First-principles data

Compound	Space group	Functional	Mean atomic volume [Å³ per atom]	measured
MgO	Fm-3m	HSE06	9.3	volume 9.34 Å³/atom (diffraction)
orthorhombic Ra5Hg3Sb	Cmmm	r2SCAN+D4	43.0	-
triclinic GdFe15InSi15O48	P1	r2SCAN+U	11.2	-
tetragonal LiPd2Ga	P4/mmm	r²SCAN	13.6	-
LaSc4S6	Cmcm	r²SCAN	19.9	-
Ca2Bi2O7	Fd-3m	r²SCAN	14.2	-
hexagonal ZrWGe4	P6_422	r²SCAN	16.4	-
cubic Li2WO4	Fd-3m	r²SCAN	10.8	Li2WO4 (C2/c): volume 10.36 Å³/atom (diffraction)
cubic NaIn2AlF6	Fm-3m	r²SCAN	14.3	-
triclinic TlV15F48	P-1	r2SCAN+U	12.6	-
NaSr15Ir8Ta8O48	P1	r²SCAN	12.6	-
BaHfTi3N5	Cmcm	r²SCAN	13.1	-